Y2MnS4 (Cmc21), (010) surface, S termination above S and Y, from the bulk band edges
functional: DFT-HSE06
ionization potential (IP): 6.6 eV

V5Te4 (C2/m), (100) surface, Te termination above V
functional: DFT-r2SCAN
isotropic part of the surface stress tensor (positive for tension): 0.4 N/m

MgRh2SnO6 (R3), (10-11) surface, half a layer of O termination above Mg, O and O
functional: DFT-r2SCAN
work function Φ: 4.6 eV

In7GaP8 (F-43m), phosphorus-on-gallium antisite defect, at the defect's most favorable μ limit
functional: r2SCAN+rVV10 with HSE06 band edges
remark: further charges may be stable
defect formation energy at the valence band maximum (q = +2): 0.25 eV
defect formation energy at the valence band maximum (q = +1): 0.88 eV
defect formation energy at the valence band maximum (q = 0): 1.73 eV

RbSb2 (C2/m), electron self-trapping
functional: r2SCAN+rVV10
remark: no self-trapped carrier was found
stabilisation energy of the self-trapped state: 0.00 eV

SrSc2F8 (C2/m), scandium self-interstitial, at the defect's most favorable μ limit
functional: r2SCAN with HSE06 band edges
defect formation energy at the valence band maximum (q = +3): -15.80 eV
defect formation energy at the valence band maximum (q = +2): -9.81 eV
defect formation energy at the valence band maximum (q = +1): -2.88 eV
defect formation energy at the valence band maximum (q = 0): 4.25 eV

CuV2O6 (P-1), (011) surface, O termination above V
functional: DFT-r2SCAN
surface formation energy: 0.6 J/m^2

Co3In2S2 (R-3m)
functional: DFT-r2SCAN
volume: 16 Å³/atom
experiment: volume 15.93 Å³/atom (diffraction)